DFT results

TaMnFe [Amm2], ε_[100] = -2%, uniaxial by PBEsol => total magnetic moment per atom 0.04 μB per atom
ZrCl4 [P2/c] by PBE+D3(BJ) => atomic volume 27.6 Å^3/atom; vs measured: volume = 27.82 Å³/atom (diffraction)
In5N2Sb3 [I-4m2] by LAK => calculated band gap 0.00 eV
Si5C4Ge [I-4], under biaxial strain of +0.5% in the (001) plane by PBE => lattice parameter a 7.308 Å, unit cell dimension c 4.610 Å, ρ_calc 3.522 g/cm³, average nearest-neighbor distance 1.965 Å, shortest center-to-vertex distance in the Ge coordination polyhedron 2.273 Å, longest Ge–neighbour distance in the first coordination sphere 2.273 Å